Calculated properties

orthorhombic ordered Ge0.25Si0.75O2 (Immm), applied [010]–[100] shear of +4.5%
functional: PBE0@PBE
calculated electronic band gap: 6.64 eV

Mo6NiTe8 (R-3)
functional: PBEsol
density of states within about 0.4 eV of the Fermi energy: 0.670 states/eV per atom

monoclinic La2MnAlO6 (C2/m)
functional: SCAN
maximum local spin moment: 3.597 μ_B

tetragonal HfCrNbN3 (I4mm)
functional: PET-OMat-S (machine-learned potential)
lowest Γ-point phonon frequency excluding acoustic modes (imaginary reported as negative): 32.74 1/cm

SnSSe, sheet, on the lattice of PtSSe
functional: LDA
E_vac − E_VBM: 5.89 eV

rhombohedral MgInGaO4 (R3m), at the lattice parameters of CdInGaO4
functional: PBEsol
remark: without LO-TO splitting
highest optical phonon frequency at Γ: 550 1/cm

hexagonal InAl3C3 (P-6m2), +0.5% uniaxial strain parallel to [0001]
functional: PET-MAD-S 1.6 (machine-learned potential)
average volume per atom: 13.7 A^3/atom

rhombohedral KBiS2 (potassium bismuth disulfide) (R-3m)
functional: revPBE
remark: without LO-TO splitting
highest optical phonon frequency at Γ: 240 1/cm

tetragonal MnFeNi6 (P4/mmm), +3.6% uniaxial strain parallel to [001]
functional: PBEsol
magnetic moment: 1.24 μB/atom

ZrSnO4 (Cmmm)
functional: PBEsol
bulk modulus B: 199 GPa

rhombohedral CrTiCN (R3m), ε_biax = -1% in the (0001) plane
functional: PBEsol
remark: not the ground state
a: 2.930 Å
lattice parameter c: 14.26 Å
volumetric mass density: 5.915 g cm⁻³
average nearest-neighbor distance: 2.037 Å
shortest N–neighbor distance in the first coordination shell: 2.078 Å
first-shell N bond distance (max.): 2.093 Å

CdSnSiGeO7 (P1), +1.2% uniaxial strain along [010]
functional: mBJ
average electron effective mass: 0.40 m₀

monoclinic ordered MoTiSi1.5Ge0.5 (Pm), under biaxial strain of +1% in the (001) plane, other dimensions fixed
functional: PBEsol
density of states within about 0.2 eV of the Fermi energy: 0.515 states/eV per atom
strain energy per atom: 2.891 meV/atom
average of the two in-plane principal stresses (tension taken as positive): 3.122 GPa

monoclinic AlNbAs2Cl2 (P2/m)
functional: r²SCAN+D3(BJ)
remark: doubtful: the k-mesh, or the interpolation on it, may be too coarse
density of states within about 0.2 eV of the Fermi energy: 0.435 states/eV per atom

orthorhombic ordered Al0.875Ga0.125P0.5As0.5 (Pmm2)
functional: PBE
formation energy from the elements: -0.53 eV/atom

rhombohedral IrRu (R-3m)
functional: PBE
average volume per atom: 14.1 A^3/atom

cubic TiSiO4 (titanium orthosilicate) (F-43m)
functional: rigid-ion Morse (force field)
average volume per atom: 20.0 A^3/atom

monoclinic Nb3CoNi4Si4 (Pm)
functional: PET-OMat-S (machine-learned potential)
lowest Γ-point phonon frequency excluding acoustic modes (imaginary reported as negative): 109.7 1/cm

monoclinic YScTa2O8 (P2), ε_biax = -1.6% in the (001) plane
functional: PBE
reciprocal of the direction-averaged inverse hole effective mass: 2.503 m₀

orthorhombic Hf2CoRu3Si4 (C222)
functional: PET-OMat-S (machine-learned potential)
formation energy from the elements: -0.71 eV/atom

Ge2STe (Pm)
functional: B3LYP
calculated electronic band gap: 1.15 eV

Sc4InN5 (Immm)
functional: PBEsol
reciprocal of the direction-averaged inverse hole effective mass: 0.465 m₀
GH: 142.3 GPa
polycrystalline Young's modulus (Hill): 346.8 GPa
Poisson's ratio νH in the Hill approximation: 0.219
speed of sound (longitudinal, polycrystalline): 8.639 km/s

cubic Ta3Pb (Pm-3n)
functional: PBEsol
formation energy from the elements: 0.24 eV/atom

cubic Na2Cd3Te4 (P-43m), pressure: 0.5 GPa
functional: PBEsol
remark: doubtful
direction-averaged optical dielectric constant: 7.447

Li3TaO4 (Pmn21), +0.5% uniaxial strain along [001]
functional: PBEsol
remark: doubtful
reciprocal of the direction-averaged inverse hole effective mass: 3.524 m₀

orthorhombic ordered Ga0.75Al0.25As (Amm2), applied [100]–[010] shear of +6.75%
functional: HSE06
calculated Eg^dir: 1.147 eV
observed: Ga0.75Al0.25As (alloy, F-43m): band gap = 1.81 eV (film, 300 K, direct, reflectivity)

rhombohedral ordered LiZnP0.5As0.5 (R3m), ε_biax = +3.6% in the (0001) plane
functional: AM05
average volume per atom: 17.3 A^3/atom

Mo2FeB2 (P4/mbm), +1% uniaxial strain along [100]
functional: PBEsol
magnetic moment: 0.35 μB/atom

VWSe4, sheet, at the lattice parameters of MoWSe4
functional: PBE
density of states within about 0.2 eV of the Fermi energy: 0.601 states/eV per atom
maximum local spin moment: 0.385 μ_B

rhombohedral Ni4TiSi3 (R3)
functional: MACE-MPA-0 (machine-learned potential)
remark: without LO-TO splitting
highest optical phonon frequency at Γ: 320 1/cm

trigonal Hf5WCN5 (P3m1), pressure: 8 GPa
functional: MACE-MPA-0 (machine-learned potential)
average volume per atom: 11.3 A^3/atom

Ba2BiTaO6 (P21/c), on the lattice of Sr2BiTaO6
functional: PBE
calculated electronic band gap: 0.00 eV
observed: Ba2BiTaO6 (R-3): band gap = 3.2 eV (film, 40 nm, optical absorption)